ordered Ta0.25Nb0.75P [C2], -1.5% biaxial strain in the (001) plane
functional: r²SCAN+D3(BJ)-ATM
average volume per atom: 15.4 Å^3/atom

ordered Si0.5Ge0.5 [Imm2], -1.5% biaxial strain in the (001) plane
functional: GFN1-xTB (tight binding)
average volume per atom: 23.9 Å^3/atom

HfSnS2Se2 [P3m1], +1% biaxial strain in the (0001) plane
functional: optB88-vdW
average volume per atom: 25.2 Å^3/atom

ordered W0.25Mo0.75Te2 [Pmm2], -2% biaxial strain in the (010) plane
functional: rVV10
average volume per atom: 25.8 Å^3/atom

Y2ScInN4 [R3m], -1.2% biaxial strain in the (0001) plane
functional: SevenNet-l3i5 (machine-learned potential)
average volume per atom: 13.4 Å^3/atom

GeBi2S2Te2 [Imm2]
functional: SevenNet-l3i5 (machine-learned potential)
average volume per atom: 33.7 Å^3/atom

WMoSe4 [Pmmn]
functional: PBE+D3(BJ)
average volume per atom: 19.8 Å^3/atom

PbSrTi2O6 [Amm2]
functional: GGA-PBE
average volume per atom: 13.7 Å^3/atom

Mo2Rh3 [P-3m1]
functional: GGA-PBEsol
average volume per atom: 14.3 Å^3/atom

WVS4 [P-3m1]
functional: PBE+D3(BJ)
average volume per atom: 17.0 Å^3/atom

cubic CaTiO3 [Pm-3m]
functional: SCAN
average volume per atom: 11.5 Å^3/atom
observed: CaTiO3 (Pnma): volume 11.17 Å³/atom (diffraction)

BaHgO2 [R-3m]
functional: PET-MAD-S 1.6 (machine-learned potential)
average volume per atom: 23.8 Å^3/atom
observed: BaHgO2 (P6322): volume 20.59 Å³/atom (diffraction)

Sn2SSe [R-3m]
functional: PW91
average volume per atom: 26.9 Å^3/atom

La3V3Tl2C2 [P-4m2]
functional: r²SCAN
average volume per atom: 21.5 Å^3/atom

RuCo3Si8 [Cmmm], -2.25% biaxial strain in the (001) plane
functional: GGA-PBEsol
average volume per atom: 12.8 Å^3/atom

GeHf2O6 [C222], at 1 GPa
functional: GGA-PBEsol
average volume per atom: 21.4 Å^3/atom

Sr2NbTiO6 [P4/mmm], +1.5% biaxial strain in the (110) plane
functional: PET-OMAD-S (machine-learned potential)
average volume per atom: 12.7 Å^3/atom

EuMn2Zn10 [Cmcm]
functional: PBE+U
average volume per atom: 16.5 Å^3/atom

Ga4Sb3N [P-43m]
functional: r²SCAN
average volume per atom: 23.6 Å^3/atom

NbW2MoSe8 [Imm2], at 4.5 GPa
functional: GFN1-xTB (tight binding)
average volume per atom: 17.4 Å^3/atom

epsilon-InSe, -2% biaxial strain in the (0001) plane
functional: PBE+D3(BJ)
average volume per atom: 28.3 Å^3/atom

Pb3Si5 [Pmm2], +1% uniaxial strain along [100]
functional: MACE-MPA-0 (machine-learned potential)
average volume per atom: 27.6 Å^3/atom

Cs2Ge2Cl3I3 [P-4m2]
functional: GGA-PBE
average volume per atom: 37.7 Å^3/atom

InGaAlN3 [P3m1], +0.75% biaxial strain in the (11-20) plane
functional: GGA-PBE
average volume per atom: 10.5 Å^3/atom